Computed values

tetragonal manganese arsenide Mn2As (P4/nmm, No. 129), spins antiparallel between neighbouring (110) planes by PBE+rVV10L -> magnetic moment 0.43 μB/atom
monoclinic CsH2SbO4 (P2_1, No. 4), biaxial ε∥ = -1.5%, (001) plane by GGA-PBE (remark: doubtful) -> direction-averaged hole mass mh (harmonic mean) 7.724 m0
HfNbC2 (P4/mmm), +4.5% biaxial strain in the (001) plane by PET-OMat-S (machine-learned potential) -> lowest optical phonon frequency at Γ (imaginary shown as negative) 162.3 cm⁻¹
trigonal Ti3Se5Te (P3m1, No. 156) by r2SCAN+D3(BJ) -> ρ 5.422 g/cm3, mean nearest-neighbour distance 2.569 Å, a-axis lattice constant 3.567 Å, unit cell dimension c 18.51 Å, ⟨d⟩ from the Ti site to its 6 NNs 2.584 Å
trigonal WSSe (P-3m1, No. 164), +1.5% uniaxial deformation along [11-20], cell otherwise fixed by PBE+D3(BJ) -> calculated energy band gap 0.73 eV [lab value: WSSe (P3m1): optical gap 1.9 eV (film, 1 layer, 0 K, photoluminescence)]
westerveldite (FeAs) by GGA-PBEsol -> density of states within about 0.4 eV of the Fermi energy 0.623 states/eV per atom, largest atomic spin magnetic moment 0.908 μB [lab value: ordered moment 0.5 μB (orthorhombic MnP-type, powder, for Fe, 12 K, neutron diffraction)]
cubic perovskite CsCdF3 by BLYP -> lowest optical phonon frequency at Γ (imaginary shown as negative) 70.97 cm⁻¹
tetragonal ordered Sr0.5Ba0.5ZrO3 (P4/mmm, No. 123) by GGA-PBEsol -> calculated energy band gap 3.19 eV
trigonal CdAs2O6 (P-31m, No. 162), biaxial ε∥ = +1.5%, (0001) plane by GGA-PBEsol -> atomic volume 11.4 Å^3/atom [lab value: unstrained CdAs2O6 (P-31m): volume 10.91 Å³/atom (293 K, diffraction)]
cubic ordered InAs0.75P0.25 (P-43m, No. 215) by GFN1-xTB (tight binding) -> G_VRH 15.91 GPa, Hill Young's modulus EH 43.59 GPa, elastic stiffness c11 70.65 GPa, elastic stiffness c12 48.75 GPa, elastic stiffness c44 20.43 GPa, Hill-averaged Poisson ratio 0.370
tetragonal ordered Ga0.8Al0.2P (I-4, No. 82) by GGA-PBE -> direction-averaged hole mass mh (harmonic mean) 0.239 m0
orthorhombic ordered Sn0.75Si0.25O2 (Immm, No. 71), biaxial ε∥ = +1.5%, (001) plane by HSE06@PBE -> calculated energy band gap 2.97 eV
monoclinic Ga2Al2SiO8 (Cm, No. 8), biaxial ε∥ = +0.75%, (001) plane by r²SCAN -> direction-averaged hole mass mh (harmonic mean) 3.639 m0, E_strained − E_unstrained 1.243 meV per atom, mean in-plane stress σ∥ (positive = tensile) 2.928 GPa
hexagonal gallium vanadium nitride Ga3V3N8 (P-6, No. 174), biaxial ε∥ = -1%, (0001) plane by PET-OMAD-S (machine-learned potential) -> atomic volume 12.7 Å^3/atom
HgPbSSe (R3m) by GGA-PBE -> heat of formation -0.25 eV atom⁻¹
monoclinic indium aluminum phosphide In5AlP6 (Pm, No. 6) by SevenNet-0 (machine-learned potential) -> atomic volume 25.4 Å^3/atom